Within r²SCAN, La3Pd2Pt (Cmmm) is found to have a reflectance (450 nm) of 46 %, a reflectance (550 nm) of 54 %, a reflectance (633 nm) of 47 % and a reflectance (650 nm) of 46 %.

Within r²SCAN, Pd5In2Sb (I4/mmm) is found to have an electrons per atom (filled shells, Sb 5s) of 1.6, a band centre from the Fermi level (filled shells, Sb 5s) of -9.82 eV, an electrons per atom (filled shells, Sb 5p) of 3.2 and a band centre from the Fermi level (filled shells, Sb 5p) of -4.24 eV.

Within r²SCAN, orthorhombic MgF2 (Pbcn) is found to have a mean Bader basin volume (Mg) of 4.5 Å³ and a mean Bader basin volume (F) of 13.8 Å³.

monoclinic MgCoZn11 (C2/m) was studied in r²SCAN, where its formation energy equals -0.03 eV/atom.

trigonal SrGeTeO6 (P-31c) was studied in HSE06, where its calculated least direct gap equals 5.26 eV, its calculated band gap with spin-orbit coupling equals 5.15 eV and its calculated least direct gap with spin-orbit coupling equals 5.25 eV.

Within r²SCAN, orthorhombic La4Co3Cu (Pmm2) is found to have a resistivity times mean free path along worst axis of 43.5 ×10⁻¹⁶ Ω m².

Within r²SCAN+rVV10, monoclinic K2PuSbTe4 (P2/m) is found to have a volume of 35.9 Å³/atom.

As measured, TlBi(SO4)2 (P-1) has a volume of 14.17 Å³/atom (diffraction). Within r²SCAN, TlBi(SO4)2 (R-3) is found to have a volume of 15.5 Å³/atom.

Within r²SCAN+U, monoclinic Ni2Ge3O8 (C2/m) is found to have an electron density of states mass of 0.40 m_e, an effective density of conduction states at 300 K of 6.3e+18 per cm³, a distance to the next conduction band of its spin of 0.52 eV, a hole mass of 4.1 m_e, a hole density of states mass of 10 m_e and an effective density of valence states at 300 K of 8.3e+20 per cm³.

NASICON-type Ti4Sn(PO4)6 was studied in r²SCAN, where its volume equals 13.0 Å³/atom.

monoclinic K5LiBr6 (C2/m) was studied in r²SCAN+rVV10, where its mean Bader basin volume (K) equals 21.6 Å³, its mean Bader basin volume (Li) equals 4.7 Å³ and its mean Bader basin volume (Br) equals 46.2 Å³.

Within r²SCAN, CaAg2GaF8 (P2/m) is found to have a site moments (Ag) of 0.33 μB.